SnHfS2Se2, atomically thin sheet
functional: DFT-PBE
remark: doubtful
electron work function: 5.89 eV

(010)-oriented Ta3CN2 surface (#38), slab thickness = 18.5 Å
functional: DFT-PBE
avg. NN distance rNN: 2.079 Å
film thickness (nucleus to nucleus): 17.50 Å
shortest interatomic distance: 1.984 Å

(100)-oriented Cu5In3O4 surface (#3), slab thickness = 4.5 Å
functional: DFT-r2SCAN
EA: 3.88 eV

Al3Cu2PtIr2 (#35), Fe_Pt, 1 of 4 replaced
functional: DFT-PBE
substitutional energy: 0.68 eV

Au2Ag3Pd3In2 (Pm)
functional: DFT-PBEsol
calculated VBM–CBM gap: 0.00 eV

(110)-oriented β-cristobalite SiO2 surface (#122), slab thickness = 7.1 Å
functional: DFT-r2SCAN
EA: 4.34 eV
measured: SiO2 (phase not stated): electron affinity = 0.9 eV

(110)-oriented NiVSi surface (#216), slab thickness = 7.7 Å
functional: DFT-PBEsol
ionization potential (IP): 4.90 eV

ordered ZrSe0.25S1.75, atomically thin sheet
functional: DFT-r2SCAN
ionization potential (IP): 6.65 eV

(010)-oriented ordered MnP0.5As0.5 surface (#26), slab thickness = 17.7 Å
functional: AM05
D(E) averaged from about 0.2 eV below to about 0.2 eV above EF: 0.603 states/eV per atom
spin polarization near EF: -17.26 %
maximum local spin moment: 3.022 μB

Ti2C (Fd-3m)
functional: DFT-PBEsol
unit-cell edge length a: 8.548 Å
ρ_calc: 4.583 g/cm3
avg. NN distance rNN: 2.088 Å
shortest interatomic distance: 2.088 Å
measured: a = 8.6 Å (ordered carbon vacancies, 33 at.% C)

ordered Si0.5Ge0.5 (#44), Vac_Ge⁰, 32-atom supercell at +1.2% (110) epitaxial strain
functional: DFT-PBEsol
mean outward relaxation of the nearest neighbours around the defect: -0.364 Å
maximum atomic displacement in the host lattice: 0.516 Å

SrPbTi2O6 (Fm-3m)
functional: MACE-MPA-0 (machine-learned potential)
E_form: -2.88 eV/atom

Ru2Th (#141), Th_Ru⁰, 24-atom supercell at +1% (001) epitaxial strain
functional: DFT-PBEsol
D(E) averaged from about 0.4 eV below to about 0.4 eV above EF: 1.048 states/eV per atom

Zn3CdMg2O6 (#157)
functional: DFT-PBEsol
ρ_calc: 5.045 g/cm3
avg. NN distance rNN: 1.980 Å
unit-cell edge length a: 5.732 Å
lattice constant c: 5.242 Å
average distance from Cd to its 4 nearest neighbors: 2.181 Å
average distance from Mg to its 4 nearest neighbors: 1.954 Å

beta-Ga2O3, Ge_Ga (4-fold site), Ge doping level: 8.33%
functional: DFT-PBE
unit-cell edge length a: 12.59 Å
cell length b: 3.096 Å
lattice constant c: 5.910 Å
⟨dNN⟩ (dopant site, 4-fold coordination): 1.813 Å
lattice volume change on a per-atom basis: 1.770 %

(100)-oriented AlPO4 surface (#82), slab thickness = 10.1 Å
functional: HSE06@PBE
EA: 4.03 eV

Nb2O5 (#59)
functional: PET-MAD-S 1.6 (machine-learned potential)
volume: 14.0 Å³/atom
measured: Nb2O5 (C2/c): volume = 11.91 Å³/atom (diffraction)

Fe4ScGd (#216)
functional: DFT-PBEsol
remark: not the ground state
unit-cell edge length a: 6.991 Å

Cs2FI (#127)
functional: DFT-PBEsol
C13: 6.45 GPa
C33: 36.50 GPa
C44: 5.78 GPa
Poisson's ratio (Voigt–Reuss–Hill average): 0.289
longitudinal sound velocity vl (polycrystalline): 2.192 km/s
polycrystalline transverse sound velocity: 1.194 km/s

PbGe3 (Cmcm)
functional: DFT (LDA)
volume: 26.9 Å³/atom

Zr3CN2 (#164)
functional: DFT-PBEsol
unit-cell edge length a: 3.252 Å
lattice constant c: 7.937 Å

Ag3PS4 (#31)
functional: MACE-MPA-0 (machine-learned potential)
volume: 22.2 Å³/atom
measured: volume = 21.32 Å³/atom (diffraction)

(100)-oriented Ni4As3Bi surface (#44), slab thickness = 5.5 Å
functional: PET-OMat-S (machine-learned potential)
E_surf: 0.85 J m-2

(11-20)-oriented gamma-MoC surface (#187), slab thickness = 5.8 Å
functional: DFT-PBEsol
avg. NN distance rNN: 2.078 Å
film thickness (nucleus to nucleus): 4.125 Å
shortest interatomic distance: 2.016 Å